DFT results

According to EAM (force field), the Co-Ag-Cu compound CoAg2Cu (No. 10) (remark: without LO-TO splitting) has a highest phonon wavenumber at q = 0 (without LO–TO splitting) of 232 cm^-1.

According to PBE, Li2AgAl3O6 (lithium silver aluminum oxide) (No. 12) (-1.6% (001) biaxial strain) has a cell length a of 10.49 Å, a lattice parameter b of 2.828 Å, a unit cell dimension c of 8.672 Å, a mass density of 4.441 g/cm^3, a mean nearest-neighbour distance of 1.989 Å and a d_min(Al–first shell) of 1.871 Å.

At the PBEsol level, cadmium germanium phosphide chalcopyrite (under uniaxial strain of +0.75% in the [100] direction) shows a mean atomic volume of 22.2 Å³/atom. As measured, unstrained CdGeP2 (I-42d) has a volume of 22.15 Å³/atom (diffraction).

At the HSE06@PBE level, ordered Ge0.5Si2.5N4 (No. 6) (-3% (001) biaxial strain, out-of-plane dimension fixed) shows a calculated band gap Eg of 5.94 eV.

At the PET-MAD-S 1.6 (machine-learned potential) level, SnSi2 (tin silicide) (No. 225) shows a mean atomic volume of 22.7 Å³/atom.

At the SevenNet-0 (machine-learned potential) level, ZrTiGeSi3 (C2) (-1% biaxial strain in the (001) plane) shows a strain energy of 2.659 meV/atom and a mean in-plane stress σ∥ (positive = tensile) of -2.734 GPa.

At the PBEsol level, the In-Bi compound In7Bi (No. 187) shows a N(E) within ~0.2 eV of EF of 0.518 states/eV per atom.

At the r2SCAN level, HfTi4S5Se5 (No. 156) (remark: doubtful: it includes the strain energy of another functional's geometry) shows a ΔEf of -1.40 eV per atom.

At the PBEsol level, Sn2SeTe (R-3m) (at 6 GPa) (remark: without LO-TO splitting) shows a highest phonon wavenumber at q = 0 (without LO–TO splitting) of 143 cm^-1.

At the RPBE level, the Au-Cu-Sn compound AuCuSn2 (No. 164) shows a N(E) within ~0.2 eV of EF of 0.318 states/eV per atom and an avg. Fermi velocity vF of 11.42 10⁵ m/s.

According to PBEsol, the Ni-Cu-Al compound Ni2Cu3Al3 (No. 12) (+1.5% (010) biaxial strain) has a N(E) within ~0.2 eV of EF of 0.349 states/eV per atom, a strain energy of 3.031 meV/atom and a mean in-plane stress σ∥ (positive = tensile) of 2.494 GPa.

According to PBEsol, Al2SiO5 (No. 15) has a mean atomic volume of 8.5 Å³/atom. When Al2SiO5 (P-1) is measured, the volume is 9.13 Å³/atom (diffraction).

At the r2SCAN+rVV10 level, the Pd-Mn compound PdMn (No. 123) (constrained to the NiMn lattice) shows a N(E) within ~0.2 eV of EF of 0.425 states/eV per atom, a spin polarization near the Fermi level of -50.70 % and a max. atomic spin moment ms of 3.950 μB. Measurements on unstrained PdMn (CuAuI type, P4/mmm) find an ordered moment of 4.4 μB (for Mn, 298 K, neutron diffraction).

According to PBE, CoPt3GeSi3 (No. 6) (-2% (010) biaxial strain) has a cell length a of 5.398 Å, a lattice parameter b of 3.653 Å, a unit cell dimension c of 5.885 Å, a mass density of 11.46 g/cm^3, a mean nearest-neighbour distance of 2.377 Å and a d_min(Ge–first shell) of 2.365 Å.

According to r2SCAN, ordered Sn0.25Ge0.75 (No. 156) (+0.8% (0001) biaxial strain) has a N(E) within ~0.2 eV of EF of 0.045 states/eV per atom.

According to PBEsol, Ti2MoN3 (titanium molybdenum nitride) (No. 164) has a cell length a of 2.955 Å, a unit cell dimension c of 7.493 Å, a mass density of 6.847 g/cm^3, a mean nearest-neighbour distance of 2.103 Å, a d_min(N–first shell) of 2.086 Å and a longest N bond length in the first coordination shell of 2.160 Å.

According to PBEsol, calcite calcium carbonate (No. 167) has an electron band mass of 1.79 mₑ.

At the LDA level, h-boron nitride (No. 194) (+0.5% (0001) biaxial strain) shows a strain energy of 1.482 meV/atom and a mean in-plane stress σ∥ (positive = tensile) of 5.540 GPa.

At the r2SCAN level, antiperovskite Co3SnC (-2.4% (001) biaxial strain) shows a N(E) within ~0.2 eV of EF of 0.416 states/eV per atom, a spin polarization near the Fermi level of -37.36 % and a max. atomic spin moment ms of 1.024 μB.

According to HSE06, rutile NiF2 (P42/mnm) (remark: not the ground state) has a max. atomic spin moment ms of 1.812 μB. Experiment gives it an ordered moment of 2 μB (rutile, for Ni).

At the PBE+D3(BJ) level, w-aluminum nitride (-0.8% (10-10) biaxial strain) shows a lowest optical-branch frequency at the BZ center (negative for an imaginary mode) of 236.6 cm^-1 and an average ε∞ of 4.480. In experiments on unstrained AlN (P63mc), the electronic permittivity is 4.6.

At the r2SCAN+rVV10 level, Ti2Pd3AlBr2 (titanium palladium aluminum bromide) (No. 119) (constrained to the Ti2Pd3AlI2 lattice) shows a N(E) within ~0.2 eV of EF of 0.521 states/eV per atom, a spin polarization near the Fermi level of 15.93 % and a max. atomic spin moment ms of 0.856 μB.

At the PET-MAD-S 1.6 (machine-learned potential) level, InGaAl4N6 (Cm) (-2.25% uniaxial strain along [100], other dimensions held) shows a strain energy of 6.285 meV/atom and an applied uniaxial stress (σ > 0 for tension) of -7.926 GPa.

At the BKS (force field) level, silicon dioxide (SiO2) (No. 5) (under uniaxial strain of -3% in the [010] direction) shows a strain energy of 3.409 meV/atom and an applied uniaxial stress (σ > 0 for tension) of -1.975 GPa.